Computed values

Crystal & Space group & System & Theory & Remark & Atomic volume [Å^3/atom] & experimental value \\
\hline
Sc2InGaO6 & Cm & -0.75% uniaxial strain along [010] & PBE & - & 12.3 & - \\
SiGeO₄ & F4̄3m & - & PBE & doubtful & 19.6 & - \\
BiRuTi₂O₆ & R3 & - & PBEsol & - & 11.3 & - \\
SrCaO₂ & P6̄m2 & uniaxial strain ∥ [11̄00]: +2% & rigid-ion Morse (force field) & - & 15.5 & - \\
CsCl-type AuZn & - & - & CHGNet 0.3.0 (machine-learned potential) & - & 16.3 & volume 15.48 Å³/atom (diffraction) \\
NiAs-type MnSb & - & spin-restricted & PBE & - & 17.6 & MnSb (P63/mmc): volume 21.26 Å³/atom (diffraction) \\
CaZnO₂ & R3m & R3m-type order, 38% pairs of dissimilar atoms & PBEsol & - & 11.4 & - \\
Ni₂SiO₄ spinel & - & magnetic moments reversed on every other (001) plane & PBE & - & 9.6 & Ni2SiO4 (Fd-3m): volume 9.30 Å³/atom (293 K, diffraction) \\
WMo₅C₆ & Amm2 & - & TPSS & - & 10.4 & - \\
PtNiSi₂ & P4mm & - & PET-OMat-S (machine-learned potential) & - & 13.3 & - \\
Co₃NiSi₄ & R3 & - & GFN1-xTB (tight binding) & - & 11.7 & - \\
KFeSe₂ & C2/c & +1% (001) biaxial strain & PBEsol & - & 26.1 & - \\
TaSbO₅ & Cmmm & 20 GPa & PBEsol & - & 15.6 & - \\
CoPd & P3m1 & uniaxial strain ∥ [11̄00]: +0.75% & EAM (force field) & - & 13.2 & - \\
CrTiCN & Cm & - & PBEsol & - & 9.0 & - \\
GeC & P3m1 & -1.5% (0001) biaxial strain & MACE-MPA-0 (machine-learned potential) & - & 12.1 & - \\
PtIrSi₂ & Pmn2₁ & +2% (001) biaxial strain & PBEsol & - & 14.8 & - \\
low cristobalite (SiO₂) & - & - & rigid-ion Morse (force field) & - & 13.3 & volume 14.27 Å³/atom (diffraction) \\
Ga4AlAs5 & Cm & - & PBE & - & 23.9 & - \\
Ga₅As₃Sb₂ & Cm & -2.4% (001) biaxial strain & PBEsol & - & 24.2 & - \\
Li₂CuSb & F4̄3m & - & revPBE & - & 16.5 & - \\
hcp Li & - & - & PBEsol & - & 20.1 & volume 21.34 Å³/atom (78 K, diffraction) \\
H₂GeMoO₆ & R3̄ & - & SevenNet-l3i5 (machine-learned potential) & - & 8.4 & - \\
Cu₃PdN & Pm3̄m & -1.5% (110) biaxial strain & WC & - & 11.1 & - \\
MgZnSn₂O₆ & R3 & +1% (0001) biaxial strain & PET-OMat-S (machine-learned potential) & - & 12.0 & - \\
tetragonal ZrO₂ & - & 7.5 GPa & r2SCAN & - & 10.9 & ZrO2 (P42/nmc) at ambient pressure: volume 11.16 Å³/atom (diffraction) \\
Hf₂Zr₃MoN₆ & Cm & - & PET-OMat-S (machine-learned potential) & - & 11.6 & - \\
NiO & R3̄m & uniaxial strain ∥ [112̄0]: +1% & PET-OMat-S (machine-learned potential) & - & 9.5 & unstrained NiO (Fm-3m): volume 9.11 Å³/atom (diffraction) \\
BaPbTi₂O₆ & Amm2 & - & PBEsol & - & 12.6 & - \\
Li₂MnFeO₄ & P2 & -1% (001) biaxial strain & PBE & - & 9.1 & - \\
YScInN3 & I4mm & -1% biaxial strain in the (100) plane & MACE-MPA-0 (machine-learned potential) & - & 13.0 & - \\
NaInO₂ & R3̄m & - & SevenNet-l3i5 (machine-learned potential) & - & 12.9 & - \\